DFT results

We ran PBEsol on Ga₂Al₂Co₃Mn in P4/mmm (P4/mmm ordering, 17% unlike pairs) and found that its volume is 12 Å³ per atom.

We ran HSE06 on ZrBaO₃ in R3̄ and found that its second-order elastic constant C33 is 133.9 GPa, its second-order elastic constant C44 is 37.45 GPa, its Poisson's ratio ν_H in the Hill approximation is 0.323, its polycrystalline longitudinal sound velocity is 5.411 km/s, its transverse wave speed c_T in a polycrystalline solid is 2.764 km/s and its θ_D^el is 363.6 K. Experiment gives ZrBaO3 (Pm-3m) a Poisson's ratio of 0.31 and a Debye temperature of 544 K (from elastic constants, ultrasonic pulse echo).

We ran LDA on PdPt₂IrSi₄ in Pm ((010) biaxial strain, ε = -1%) and found that its volume is 14 Å³ per atom.

When CH₃Cl in P2₁/c is calculated with HSE06+BSE, the binding energy E_bind of the lowest momentum-direct exciton is 2.462 eV, the energy of the first bright exciton is 5.972 eV and the n at 589 nm including e–h interaction is 1.666.

When Nb4W2RuCu in R-3m is calculated with PBEsol, the lowest zone-center optical phonon frequency (negative if imaginary) is 110.4 cm^-1.

When Cr₂FeTe₄ in C2/m is calculated with PBEsol, the magnetization M is 0.9 μB/atom.

When SnGeS₃ in P2₁/c is calculated with r²SCAN0, the calculated band gap is 3.0 eV. When it is measured, the band gap is 2.23 eV.

When Cr₆V₇ in R3̄m is calculated with PBEsol, the volume is 12 Å³ per atom.

We ran HSE06 on ZrIn₄Te₄ in P1̄ (under uniaxial strain of +2% in the [001] direction) and found that its calculated band gap is 0.0 eV.

When TaZr₃Se₈ in R3̄m is calculated with rVV10, the N(E) within ~0.4 eV of E_F is 0.343 states/eV per atom, the shear modulus (VRH average) is 16.20 GPa, the isotropic Young's modulus in the Voigt–Reuss–Hill (VRH) scheme is 42.23 GPa, the second-order elastic constant C11 is 106.8 GPa, the second-order elastic constant C12 is 25.07 GPa and the second-order elastic constant C13 is 12.69 GPa.

When Pt2Pd3Si4 in P3m1 (at 2.5 GPa) is calculated with PBEsol+SOC, the N(E) within ~0.2 eV of E_F is 0.392 states/eV per atom.

When AlIn₅P₄Sb₂ in Pm is calculated with r²SCANh, the calculated band gap is 0.6 eV.

We ran PBEsol on GaMn₄Ge₃ in R3 ((101̄0) biaxial strain, ε = +2.4%) and found that its N(E) within ~0.2 eV of E_F is 0.723 states/eV per atom, its spin polarization near the Fermi level is 8.84 %, its max. atomic spin moment m_s is 1.924 μB, its E_strain is 9.227 meV/atom and its average of the two in-plane principal stresses (tension taken as positive) is 5.250 GPa.

We ran r2SCAN on Zn₅Hg₃S₆Te₂ in P3m1 (under uniaxial strain of +1% in the [0001] direction) and found that its volume is 24 Å³ per atom.

We ran PBEsol on RbCrS2O8 in P-3 (on the lattice of KCrS2O8) (remark: doubtful) and found that its electron effective mass m* is 6.92 m_e.

We ran LDA on Ti3Cu4 in I4/mmm and found that its volume is 13 Å³ per atom. Experimentally, Ti3Cu4 (I4/mmm) has a volume of 13.86 Å³/atom (diffraction).